{"formula": "PdTi2Te4", "sg": "C2/m", "xc": "r2SCAN meta-GGA", "net magnetic moment μ [μB per atom]": 0.00}
{"formula": "ThCr2Si2-type YIr2Si2", "xc": "r2SCAN meta-GGA", "net magnetic moment μ [μB per atom]": 0.00}
{"formula": "NH4NaLi2Lu3Be2F17", "sg": "R3", "xc": "PBE0", "net magnetic moment μ [μB per atom]": 0.00}
{"formula": "hexagonal NiTa3N2", "sg": "P-6m2", "xc": "GGA-PBEsol", "net magnetic moment μ [μB per atom]": 0.00}
{"formula": "hexagonal SrBeSi2N4", "sg": "P-62c", "xc": "r2SCAN meta-GGA", "net magnetic moment μ [μB per atom]": 0.00}
{"formula": "SrCdAsF", "sg": "P4/nmm", "xc": "r2SCAN+rVV10", "net magnetic moment μ [μB per atom]": 0.00}
{"formula": "cubic Pd3In7", "sg": "Im-3m", "xc": "r2SCAN meta-GGA", "net magnetic moment μ [μB per atom]": 0.00}
{"formula": "cubic Mg4Zn4TeS7", "sg": "F-43m", "xc": "r2SCAN meta-GGA", "net magnetic moment μ [μB per atom]": 0.00}
{"formula": "TaB", "sg": "Cmcm", "xc": "r2SCAN meta-GGA", "net magnetic moment μ [μB per atom]": 0.00}
{"formula": "rhombohedral Hf4Nb2ZnB10", "sg": "R-3m", "xc": "r2SCAN meta-GGA", "net magnetic moment μ [μB per atom]": 0.00}
{"formula": "MAX-phase Ti2GaN", "xc": "r2SCAN meta-GGA", "net magnetic moment μ [μB per atom]": 0.00}
{"formula": "Ti3InB4", "sg": "P-6m2", "xc": "BEEF-vdW", "net magnetic moment μ [μB per atom]": 0.00}
{"formula": "tetragonal BaSrPbTiO6", "sg": "I-4", "xc": "r2SCAN meta-GGA", "net magnetic moment μ [μB per atom]": 0.00}
{"formula": "corundum-type Ti2O3", "xc": "r2SCAN meta-GGA", "net magnetic moment μ [μB per atom]": 0.00}
{"formula": "tetragonal Ta3Mn3N", "sg": "I4_1md", "xc": "r2SCAN meta-GGA", "remark": "the magnetic order is undecided", "net magnetic moment μ [μB per atom]": 0.38}
{"formula": "tetragonal Mn2Ga5", "sg": "P4/mbm", "experimental value": "saturation moment per atom 0.3871 μB (magnetisation measurement)", "xc": "r2SCAN meta-GGA", "remark": "the magnetic order is undecided", "net magnetic moment μ [μB per atom]": 0.73}
{"formula": "tetragonal Ti3Si", "sg": "I-4", "xc": "r2SCAN meta-GGA", "net magnetic moment μ [μB per atom]": 0.00}
{"formula": "cubic ZrNb3Re4", "sg": "Im-3m", "xc": "r2SCAN meta-GGA", "net magnetic moment μ [μB per atom]": 0.00}
{"formula": "hexagonal SiO2", "sg": "P6_1", "xc": "r2SCAN meta-GGA", "net magnetic moment μ [μB per atom]": 0.00}
{"formula": "Ta4Ni3Si2", "sg": "P-62m", "xc": "r2SCAN meta-GGA", "net magnetic moment μ [μB per atom]": 0.00}
{"formula": "Na3CuTa4O12", "sg": "R3", "xc": "r2SCAN meta-GGA", "net magnetic moment μ [μB per atom]": 0.00}
{"formula": "rhombohedral Y2(O2)3", "sg": "R-3c", "xc": "r2SCAN meta-GGA", "net magnetic moment μ [μB per atom]": 0.00}
{"formula": "orthorhombic BeSiN2", "sg": "Pna21", "xc": "r2SCAN+rVV10", "net magnetic moment μ [μB per atom]": 0.00}
{"formula": "tetragonal RbScSiO4", "sg": "I-4", "xc": "r2SCAN meta-GGA", "net magnetic moment μ [μB per atom]": 0.00}